PbCdSSe (R3m, #160) (-1% biaxial strain in the (10-10) plane) was studied in rev-vdW-DF2, where its volume equals 25.2 Å³ per atom.
Within GFN1-xTB (tight binding), ordered Sn0.1875Si0.3125Ge0.5 (Cm, #8) (Cm order with 29% unlike pairs) is found to have a volume of 24.8 Å³ per atom.
Within DFT (PBE), OsTaLi2O6 (R3, #146) is found to have a volume of 10.6 Å³ per atom.
AsF5 (I4/m) (+1.6% biaxial strain in the (001) plane) was studied in SevenNet-0+D3(BJ) (machine-learned potential), where its volume equals 14.3 Å³ per atom. Experiment gives unstrained AsF5 (P63/mmc) a volume of 15.42 Å³/atom (diffraction).
Within SevenNet-0 (machine-learned potential), CeGd3O4 (Amm2, #38) (at 5 GPa) is found to have a volume of 18.6 Å³ per atom.
CoNaF3 (Cmcm, #63) was studied in MACE-MPA-0 (machine-learned potential), where its volume equals 12.4 Å³ per atom. Experiment gives CoNaF3 (Pnma) a volume of 11.83 Å³/atom (293 K, diffraction).
Within PET-OMat-S (machine-learned potential), Cu3Au2Co (P2/m, #10) (+1% biaxial strain in the (001) plane) is found to have a volume of 14.0 Å³ per atom.
Within DFT (PBEsol), MoTi (Pm-3m, #221) is found to have a volume of 15.3 Å³ per atom.
ordered HfSi1.5Ge2.5 (I-4m2, #119) was studied in DFT (PBEsol), where its volume equals 23.7 Å³ per atom.
ZrSSe (P63mc) (at 1 GPa) was studied in r2SCAN+D3(BJ), where its volume equals 23.4 Å³ per atom.
Within DFT (PBE), TaTiCSi (R3m, #160) is found to have a volume of 13.6 Å³ per atom.
GaAgY2 (P4/mmm, #123) (at 1.5 GPa) was studied in DFT (PBEsol), where its volume equals 22.0 Å³ per atom.
Sn3CdO4 (R3m) (at 1 GPa) was studied in rev-vdW-DF2, where its volume equals 17.8 Å³ per atom.
WGeSi (Cmmm, #65) (+2.4% biaxial strain in the (001) plane) was studied in DFT (PBE), where its volume equals 15.1 Å³ per atom.
Within SCC-DFTB (tight binding), R8 silicon (-2% biaxial strain in the (0001) plane) is found to have a volume of 17.7 Å³ per atom. Experiment gives unstrained Si (Fd-3m) a volume of 20.02 Å³/atom (298 K, diffraction).
ordered GeS1.5Te0.5 (P3m1, #156) was studied in PBE+D3(BJ), where its volume equals 21.1 Å³ per atom.
Within DFT (PBE), Cd7S3Se2Te2 (Imm2, #44) (-0.5% biaxial strain in the (010) plane) is found to have a volume of 29.6 Å³ per atom.
ordered Sn0.25Si0.75O2 (Immm, #71) (-2% biaxial strain in the (001) plane) was studied in SevenNet-l3i5 (machine-learned potential), where its volume equals 8.8 Å³ per atom.
Ni2PtFe4 (R-3m, #166) was studied in PET-OMat-S (machine-learned potential), where its volume equals 12.3 Å³ per atom.
MnFePt3Ni3 (Pmm2) was studied in DFT (PBEsol), where its volume equals 12.7 Å³ per atom.
Al3PAs2 (Cc, #9) was studied in WC, where its volume equals 22.1 Å³ per atom.
Within r2SCAN+D3(BJ), dicalcium nitride (Ca2N) (R-3m, #166) is found to have a volume of 23.6 Å³ per atom. Experiment gives it a volume of 24.02 Å³/atom (298 K, diffraction).
Within DFT-LDA, PtVS4 (P2/m, #10) is found to have a volume of 16.7 Å³ per atom.
anhydrite (calcium sulfate) was studied in PET-MAD-S 1.6 (machine-learned potential), where its volume equals 12.7 Å³ per atom. Experimentally, it has a volume of 12.72 Å³/atom (diffraction).